Calculated properties

alpha-copper indium diselenide, +2.4% biaxial strain in the (110) plane by r2SCAN+rVV10 → V/N 25 Å³/atom [measured: unstrained CuInSe2 (I-42d): volume 24.29 Å³/atom (diffraction)]
ZnCu3O4 in P-43m by MS-B86bl → V/N 12 Å³/atom
Al3CuNiPt in P3m1 by DFT-r2SCAN → V/N 13 Å³/atom
Ge4S3Se3Te2 in P3m1 by rVV10 → V/N 24 Å³/atom
Mg2Si2PSbAs2 in C2, -1.5% biaxial strain in the (001) plane by DFT (LDA) → V/N 23 Å³/atom
GaScNa2S4 in I-4 by DFT-PBEsol → V/N 24 Å³/atom
YSbO4 in P2_1/c by DFT-r2SCAN → V/N 13 Å³/atom
Pt2Mo-type Ni2V in Immm, +3% uniaxial strain along [001] by DFT (LDA) → V/N 11 Å³/atom [measured: unstrained Ni2V (Immm): volume 11.57 Å³/atom (diffraction)]
In3Ga4P6As in R3m, +1.5% biaxial strain in the (0001) plane by DFT-r2SCAN → V/N 23 Å³/atom
AuAgCs6O2 in P-6m2 by r2SCAN+D4 → V/N 38 Å³/atom
MgNiO2 in Pmmm, -1.5% uniaxial strain along [001] by DFT-HSE06 → V/N 9 Å³/atom
Li2AgAsS4 in I-42m by DFT-r2SCAN → V/N 21 Å³/atom